## Al₂SiO₅ [C2/c]
PBE+D3 results
V/N: 9 Å³ per atom
experiment: Al2SiO5 (P-1): volume = 9.17 Å³/atom (298 K, diffraction)

## Sn2GeSiO8 [P2/m], -2% biaxial strain in the (001) plane
rigid-ion Morse (force field) results
V/N: 10 Å³ per atom

## ordered Mg₀.₄Zn₀.₆Se [R3m]
LDA results
V/N: 23 Å³ per atom

## CrRb₃H₆ [I4/mmm]
PBEsol results
V/N: 17 Å³ per atom

## ordered BiSbS₀.₅Te₂.₅ [C2/m]
r2SCAN+D3(BJ) results
V/N: 32 Å³ per atom

## Ge₃Si₂C₃ [Pm]
PBEsol results
V/N: 14 Å³ per atom

## ordered In₀.₂₅Ga₀.₇₅N [Cm], +1% biaxial strain in the (100) plane
GFN1-xTB (tight binding) results
V/N: 14 Å³ per atom

## TiSnBa₂O₆ [P4/mmm]
MS2 results
V/N: 13 Å³ per atom

## LaLi2InO4 [C2/m], at 10 GPa
SevenNet-l3i5 (machine-learned potential) results
V/N: 12 Å³ per atom

## Sc3FeBC3 [Cm]
PBE results
V/N: 12 Å³ per atom

## Al₃Cu₂Ni [P4/mmm]
PBE results
remark: doubtful: it relaxed to a cell whose proportions differ from the given one's by over 8%
V/N: 13 Å³ per atom

## Al₃SbAs₂ [P3m1]
PET-OMat-S+D3(BJ) (machine-learned potential) results
V/N: 25 Å³ per atom